Computed values

compound & symmetry & case & measured & method & remark & result \\
\hline
C$_{6}$H$_{23}$N$_{3}$NiO$_{7}$Se & P$\bar{1}$, No. 2 & in the C$_{6}$H$_{23}$N$_{3}$NiO$_{7}$S lattice & - & DFT-HSE06 & - & magnetic moment 0.05 μB/atom \\
AsBaCdF & P4/nmm, No. 129 & uniaxially strained by +1.5% along [001] & - & DFT-PBEsol & doubtful & static dielectric constant 19.5 \\
B$_{2}$SnTe$_{4}$ & I422, No. 97 & - & - & DFT-PBEsol & - & computed band gap 0.59 eV \\
ordered Sn$_{0.25}$Si$_{0.75}$O$_{2}$ & C2, No. 5 & under biaxial strain of +4.5% in the (001) plane, other dimensions fixed & - & DFT-PBEsol & - & mean in-plane stress, positive in tension 1.458 GPa \\
CSe$_{2}$Ti$_{6}$ & C2/m, No. 12 & under biaxial strain of -2.4% in the (001) plane & - & DFT-r2SCAN & - & density of states within about 0.2 eV of the Fermi level 0.606 states/eV per atom; energy relative to the unstrained cell 13.04 meV/atom; mean in-plane stress, positive in tension -6.084 GPa \\
WPt3S8 & C2/m & - & - & GFN1-xTB (tight binding) & - & density of states within about 0.4 eV of the Fermi level 0.293 states/eV per atom \\
AuSbZn & P6$_{3}$mc, No. 186 & - & - & MACE-MPA-0 (machine-learned potential) & - & lowest optical phonon at the zone centre (negative if imaginary) 25.32 cm⁻¹ \\
CH$_{4}$N$_{2}$O & P2$_{1}$2$_{1}$2, No. 18 & under 0.5 GPa & - & r2SCAN+D3(BJ) & without LO-TO splitting & highest zone-center phonon 3613 cm-1 \\
Hf$_{3}$N$_{6}$Sc$_{2}$Y & C2/m, No. 12 & under biaxial strain of +1% in the (010) plane & - & DFT-r2SCAN & - & density of states within about 0.4 eV of the Fermi level 0.237 states/eV per atom; energy relative to the unstrained cell 3.628 meV/atom; mean in-plane stress, positive in tension 5.046 GPa \\
FeMnNiPt & Pmmm, No. 47 & - & - & PET-OMat-S (machine-learned potential) & - & formation energy -0.17 eV/atom \\
ordered Hf$_{0.5}$Ti$_{0.5}$Ir$_{3}$ & Fm$\bar{3}$m, No. 225 & - & - & DFT-r2SCAN & - & density of states within about 0.2 eV of the Fermi level 0.708 states/eV per atom \\
alpha-boron & R$\bar{3}$m, No. 166 & uniaxially strained by +1.6% along [11$\bar{2}$0] & B (amorphous): smallest direct gap 1.38 eV (film, from spectral dependence of imaginary permittivity, optical constants); unstrained B (β-rhombohedral, R-3m): hole mass 1.8 m_e & DFT-HSE06 & - & computed smallest direct gap 2.566 eV; hole mass (harmonic mean over directions) 0.278 m_e; energy relative to the unstrained cell 2.402 meV/atom; uniaxial stress, positive in tension 6.672 GPa \\
S$_{4}$Se$_{2}$Ti$_{2}$W & Cm, No. 8 & - & - & rev-vdW-DF2 & - & volume 19.1 Å³/atom \\
CaMn2O5 & Pmmn & - & - & BEEF-vdW & not the ground state & magnetic moment 0.75 μB/atom \\
Ge$_{2}$La$_{2}$N$_{2}$PdPt & P$\bar{4}$m2, No. 115 & uniaxially strained by +1.6% along [110] & - & TM & - & computed band gap 0.00 eV \\
silicon dioxide & Ia$\bar{3}$d, No. 230 & under biaxial strain of -1.5% in the (111) plane & unstrained SiO2 (P42/mnm): optical gap 8.75 eV (single crystal, 290 K, optical absorption threshold) & DFT-HSE06 & - & computed smallest direct gap 7.436 eV \\
As$_{3}$Bi$_{4}$Se & Pm, No. 6 & - & - & OFR2 & - & volume 27.3 Å³/atom \\
C$_{6}$F$_{4}$I$_{2}$ & P2$_{1}$/c, No. 14 & under biaxial strain of +1% in the (001) plane & - & r2SCAN+rVV10+SOC & - & electron effective mass 0.75 m_e \\
BiTe & Fm-3m & -1.5% biaxial strain in the (001) plane & - & DFT-r2SCAN & - & density of states within about 0.2 eV of the Fermi level 0.748 states/eV per atom; mean Fermi velocity 12.08 10⁵ m/s; energy relative to the unstrained cell 6.648 meV/atom; mean in-plane stress, positive in tension -2.117 GPa \\
HgBe2Te3 & Imm2 & - & - & SG4 & doubtful & electron effective mass 0.43 m_e \\
BiSb$_{3}$SeTe$_{5}$ & - & ultrathin sheet, uniaxially strained in-plane by +1%, normal to a shortest lattice vector & - & DFT-r2SCAN & doubtful & electron affinity 4.32 eV \\
ordered Y$_{3}$Sc$_{0.5}$Ga$_{0.5}$N$_{4}$ & P2/m, No. 10 & - & - & MACE-MPA-0 (machine-learned potential) & - & volume 13.8 Å³/atom \\
NiAs-type IrSb & - & - & - & r2SCAN+SOC & - & volume 19.6 Å³/atom \\
Cr$_{2}$LuO$_{8}$Y & I$\bar{4}$m2, No. 119 & spins antiparallel between neighbouring (001) planes & - & DFT-r2SCAN & - & density of states within about 0.4 eV of the Fermi level 0.372 states/eV per atom; largest spin moment on one atom 0.974 μB; energy relative to the ferromagnetic start 33.88 meV per Cr atom \\